Simulation summary

Crystal & Symmetry & Case & Method & Remark & ω_max(Γ) [cm-1] & observed \\
\hline
InTe & #194 & at the lattice parameters of InSe & MACE-MPA-0+D3(BJ) (machine-learned potential) & without LO-TO splitting & 235 & - \\
AgBiAsI & #160 & at the lattice parameters of AgBiPI & r2SCAN+D4 & without LO-TO splitting & 191 & - \\
β-GaSe & P63/mmc & +0.8% biaxial strain in the (0001) plane & vdW-DF-cx & without LO-TO splitting & 301 & unstrained GaSe (hexagonal layered (beta), P63/mmc): highest zone-centre phonon = 306.4 cm⁻¹ (single crystal, Raman scattering) \\
CaGeF4 & #129 & - & PET-MAD-S 1.6+D3(BJ) (machine-learned potential) & without LO-TO splitting & 531 & - \\
HfSiC2 & P3m1 & - & MACE-MPA-0 (machine-learned potential) & without LO-TO splitting & 767 & - \\
PdFeGaAl & #99 & - & SevenNet-l3i5 (machine-learned potential) & without LO-TO splitting & 343 & - \\
cubic perovskite RbZnF3 & #221 & - & PBE+D3(BJ) & without LO-TO splitting & 364 & - \\
Hf2CS2 & #139 & - & PBE+D3(BJ) & without LO-TO splitting & 587 & - \\